DFT results

We ran r2SCAN+rVV10 on rhombohedral ordered Hg0.5Cd0.5Se in R3m, #160 and found that its volume per atom is 28.7 A^3/atom.

We ran MACE-MPA-0+D3(BJ) (machine-learned potential) on KBiSe2 in R3m (at 1.5 GPa) and found that its volume per atom is 29.0 A^3/atom. Measurements on KBiSe2 (R-3m) at ambient pressure find a volume of 30.22 Å³/atom (298 K, diffraction).

We ran GGA-PBEsol on TaW2B6 in R-3m (-1% uniaxial strain along [11-20]) and found that its volume per atom is 8.8 A^3/atom.

When monoclinic AgAlSeTe in Pm, #6 is calculated with PET-MAD-S 1.6 (machine-learned potential), the volume per atom is 27.9 A^3/atom.

We ran DFT-LDA on Ru2PdSi2 in P4/mbm and found that its volume per atom is 13.0 A^3/atom.

When tetragonal Ba4ISbTe2 in I4/mmm, #139 is calculated with r²SCAN, the volume per atom is 44.7 A^3/atom.

When monoclinic AsPSb2Sc4 in P2/m, #10 is calculated with HSE, the volume per atom is 22.2 A^3/atom.

When triclinic Cr3Rb3S4Se2 in P1, #1 is calculated with MACE-MPA-0 (machine-learned potential), the volume per atom is 23.1 A^3/atom.

We ran DFT-LDA on rhombohedral Al2As2In3P3 in R3m, #160 and found that its volume per atom is 23.9 A^3/atom.

When trigonal AlB2N3 in P3m1, #156 (at 4.5 GPa) is calculated with GGA-PBEsol, the volume per atom is 7.3 A^3/atom.

When triclinic AsB2K6P2Sb in P1, #1 is calculated with r²SCAN, the volume per atom is 31.6 A^3/atom.

When orthorhombic GeNb2Ni2Si in Imma, #74 is calculated with GGA-PBEsol, the volume per atom is 13.7 A^3/atom.

When trigonal Cd3Mg3S5Te in P3m1, #156 is calculated with MACE-MPA-0 (machine-learned potential), the volume per atom is 26.2 A^3/atom.

When monoclinic AgKO2 in C2/c, #15 is calculated with AM05, the volume per atom is 20.1 A^3/atom.

We ran r2SCAN+rVV10 on orthorhombic B4Cr in Immm, #71 ((001) in-plane biaxial strain of +1.6%) and found that its volume per atom is 7.6 A^3/atom. Experiment gives unstrained B4Cr (Immm) a volume of 7.48 Å³/atom (293 K, diffraction).

When monoclinic Cd3HgSSe2Te in Cm, #8 is calculated with SOGGA11, the volume per atom is 32.5 A^3/atom.

When monoclinic As2Ga3Hg3SbTe3 in Cm, #8 is calculated with MACE-MPA-0 (machine-learned potential), the volume per atom is 31.0 A^3/atom.

We ran HSE on tetragonal In3Ti in I4/mmm, #139 and found that its volume per atom is 20.9 A^3/atom.

We ran r2SCAN+D3(BJ)-ATM on trigonal Al2GaN4Sc in P3m1, #156 (under uniaxial strain of +0.5% in the [0001] direction) and found that its volume per atom is 11.6 A^3/atom.

When orthorhombic AuRhScZn in Pmmm, #47 is calculated with r2SCAN+SOC, the volume per atom is 15.9 A^3/atom.

When monoclinic La2O6SrTi in C2/m, #12 is calculated with MACE-MPA-0 (machine-learned potential), the volume per atom is 14.9 A^3/atom.

When orthorhombic C2NbSiW2 in Amm2, #38 is calculated with r²SCAN, the volume per atom is 12.6 A^3/atom.

We ran HSE on hexagonal As2LuTa in P6_3/mmc, #194 and found that its volume per atom is 19.8 A^3/atom.

When Ba3Sc2Cu2O5S2 in I4/mmm (-2.25% uniaxial strain along [001]) is calculated with r²SCAN, the volume per atom is 16.5 A^3/atom.

We ran N12 on orthorhombic Al5As5InP in Pmm2, #25 and found that its volume per atom is 22.7 A^3/atom.

When orthorhombic GaIrS in Pmn2_1, #31 is calculated with PET-OMat-S (machine-learned potential), the volume per atom is 16.7 A^3/atom.

When rhombohedral Ag5Sn in R32, #155 is calculated with PET-OMAD-S (machine-learned potential), the volume per atom is 17.5 A^3/atom.

When ZnMoN2 in P63/mmc is calculated with DFT-LDA, the volume per atom is 9.5 A^3/atom.

We ran GGA-PBEsol on CaTi2Ir3 in P4/mmm and found that its volume per atom is 16.2 A^3/atom.

We ran AM05 on orthorhombic AsGa2O8Ta in Cmmm, #65 and found that its volume per atom is 10.3 A^3/atom.

We ran r²SCAN on MgZn2O3 in I-4m2 (-2.25% biaxial strain in the (110) plane) and found that its volume per atom is 11.7 A^3/atom.

When LiZn2GaSe4 in I-42m is calculated with HISS, the volume per atom is 22.8 A^3/atom.